Simulation summary

TlFrIBr (P2/m) was studied in hybrid DFT (HSE06) (remark: doubtful), where its reciprocal of the direction-averaged inverse hole effective mass equals 1.092 m_e.
NbAu3Se2Te2 (Cmm2) was studied in SOGGA, where its electron effective mass m* equals 0.27 m_e.
CoMoTiHf (P4mm) was studied in optB88-vdW, where its net spin moment equals 0.04 μB per atom.
Mg4CdZnO6 (P-3m1) was studied in DFT (PBEsol), where its θD from the mean sound velocity equals 640.2 K.
Within DFT (r2SCAN), Au4Ca2Ba2As3P (Cm) is found to have a lattice parameter a of 18.67 angstrom, a length of lattice vector b of 4.456 angstrom, a c of 7.722 angstrom, a density of 7.936 g/cc, a mean nearest-neighbor separation of 2.795 angstrom and a conventional-cell β of 114.4 degrees.
Ga2IrSc (Cmcm) (under 1.5 GPa pressure) was studied in PET-OMat-S (machine-learned potential), where its mean atomic volume equals 16.9 Å^3/atom.
Be2SrAs2 (P-3m1) was studied in DFT (PBEsol) (remark: without LO-TO splitting), where its highest optical phonon frequency at Γ equals 469 cm^-1.
Within DFT (PBEsol), InPd2Zr (P6_3/mmc) is found to have an elastic modulus C33 of 241.9 GPa, an elastic modulus C44 of 31.17 GPa, a VRH Poisson's ratio of 0.362, a longitudinal wave velocity of the polycrystalline aggregate of 4.725 km s⁻¹, a polycrystalline shear wave velocity of 2.198 km s⁻¹ and a θD from the mean sound velocity of 280.3 K. As measured, InPd2Zr (Heusler, Fm-3m) has a Debye temperature of 236 K (ceramic, calorimetric, specific heat).
Within DFT (PBEsol), Mn2Co3Ga (Cmmm) (remark: without LO-TO splitting) is found to have a highest optical phonon frequency at Γ of 298 cm^-1.
Within PET-MAD-S 1.6 (machine-learned potential), CuSrSbF (P4/nmm) (remark: without LO-TO splitting) is found to have a highest optical phonon frequency at Γ of 301 cm^-1.
δ-Pd2Al3 (P-3m1) (at 4.5 GPa) was studied in DFT-LDA, where its density of states N(E) averaged over approximately EF ± 0.2 eV equals 0.221 states/eV per atom.
Within r²SCANh+SOC, AlGa2In2As5 (I-4m2) ((001) in-plane biaxial strain of +1.6%) is found to have a calculated Eg (direct) of 1.078 eV, a strain energy Es of 4.062 meV atom⁻¹ and a mean biaxial stress (tension positive) of 1.614 GPa.
Within evGW0@PBEsol, Ti2PbO5 (Pmmn) (under 4.5 GPa pressure) is found to have a calculated electronic band gap of 4.22 eV.
Within DFT (r2SCAN), Cu2GeSSe2 (Cmc21) (+2.4% biaxial strain in the (010) plane, other dimensions held) is found to have a mean nearest-neighbor separation of 2.331 angstrom, a minimum first-shell distance around Se of 2.377 angstrom and a largest Se–ligand distance in the first coordination shell of 2.479 angstrom.
Within PET-OMat-S (machine-learned potential), CaRu2Sb2 (I4/mmm) (on the lattice of LaRu2Sb2) (remark: without LO-TO splitting) is found to have a highest optical phonon frequency at Γ of 242 cm^-1.
Within DFT (PBEsol), Ba3SiO (Imma) (at 4.5 GPa) is found to have a mean atomic volume of 27.0 Å^3/atom.
Pt4HfSe9Te (P3m1) ((0001) in-plane biaxial strain of +1.6%) was studied in rVV10, where its lowest optical phonon frequency at Γ (imaginary shown as negative) equals 17.57 cm^-1.
Within DFT (PBEsol), Ga3V2 (C2/m) (using the V2Al3 cell parameters) is found to have a density of states N(E) averaged over approximately EF ± 0.2 eV of 0.438 states/eV per atom.
TiNbN (P4/nmm) was studied in hybrid DFT (HSE06), where its calculated electronic band gap equals 0.00 eV.
VCsSe3 (C222_1) was studied in DFT (r2SCAN) (remark: without LO-TO splitting), where its highest optical phonon frequency at Γ equals 375 cm^-1.
Within DFT (PBEsol), MgRhF6 (R-3) is found to have a net spin moment of 0.12 μB per atom.
GeTe2 (P-3m1) was studied in DFT-LDA, where its density of states N(E) averaged over approximately EF ± 0.2 eV equals 0.557 states/eV per atom.
Within hybrid DFT (HSE06), AgY2Si (Amm2) is found to have a mean atomic volume of 23.9 Å^3/atom.
MoNiO3 (R-3) (under biaxial strain of +2% in the (0001) plane, other dimensions fixed) was studied in PET-OMat-S (machine-learned potential) (remark: doubtful: it relaxed to a cell whose proportions differ from the given one's by over 8%; without LO-TO splitting), where its highest optical phonon frequency at Γ equals 595 cm^-1.
CaCo3ZnAl (P2/m) was studied in PET-OMat-S (machine-learned potential), where its E_form equals -0.15 eV per atom.
Mo4TaW (Cmmm) was studied in EAM (force field), where its lowest optical phonon frequency at Γ (imaginary shown as negative) equals 133.3 cm^-1.
Cu3Ir (P-6m2) was studied in vdW-DF-C09, where its calculated electronic band gap equals 0.00 eV.
CsCl-type RuV was studied in HSEsol, where its density of states N(E) averaged over approximately EF ± 0.2 eV equals 1.129 states/eV per atom and its avg. Fermi velocity vF equals 4.174 10⁵ m/s.
Within r²SCAN0, Hg4SSe2Te (Pmm2) (on the lattice of Cd4SSe2Te) is found to have a calculated Eg (direct) of 0.687 eV.
CaSrGe2Se4 (P2/m) ((001) in-plane biaxial strain of +1.2%) was studied in hybrid DFT (HSE06), where its calculated electronic band gap equals 1.93 eV.
Zn3Mg2S4Se (Imm2) was studied in rMS-RPBEl, where its reciprocal of the direction-averaged inverse hole effective mass equals 0.601 m_e.
Within hybrid DFT (HSE06), Lu6TeS12 (R-3) is found to have an E_form of -1.67 eV per atom.